First-principles data

Formula; Space group; System; Theory; Remark; Result; experiment
Zn2PCl; Pna21; (100) surface; DFT-r2SCAN; -; surface energy 0.39 J m-2; -
Pt-Cu-Zn compound PtCuZn2; Fm-3m, No. 225; (211)-oriented surface; r2SCAN+rVV10; -; surface energy 1.73 J m-2; -
Co5Al4P2 (cobalt aluminum phosphide); P-3m1, No. 164; -; DFT-r2SCAN; the magnetic order is undecided; net magnetic moment μ 0.00 Bohr magnetons per atom; -
Al3 As1 P2; Cmc21, No. 36; -; r2SCAN+rVV10; -; "shear modulus of elasticity 47 GPa; Young's modulus (Y) 120 GPa"; -
Nb3O7; C2/m; -; DFT-r2SCAN; the magnetic order is undecided; "maximum local moment m_max 0.19 μ_B; volume magnetization μ_0M 0.05 T; abs(P(E_F)) 0.00 %"; -
nickel tellurite (NiTeO3); Pbca, No. 61; -; r2SCAN+U; -; net magnetic moment μ 0.00 Bohr magnetons per atom; -
westerveldite (iron arsenide); -; -; DFT-r2SCAN; -; mean atomic volume 14.0 A^3/atom; volume 13.81 Å³/atom (diffraction)
AlSbO4; Pnc2; -; r2SCAN+rVV10; -; mean atomic volume 10.0 A^3/atom; -
CoCrO4; R-3; -; r2SCAN+U+rVV10; -; formation energy -1.44 eV per atom; -
Li-Rh-Pd-In compound Li5RhPd4In6; F-43m, No. 216; -; r2SCAN+rVV10; -; "shear modulus of elasticity 27 GPa; Young's modulus (Y) 73 GPa"; -
Na2BaCuGaSi3; Pmn21; -; DFT-r2SCAN; -; mean atomic volume 23.6 A^3/atom; -
Ga1 N4 Sb1 Zn2; P-3m1, No. 164; -; DFT-r2SCAN; -; clamped-ion permittivity ε_∞ computed with the r2SCAN functional 7.59; -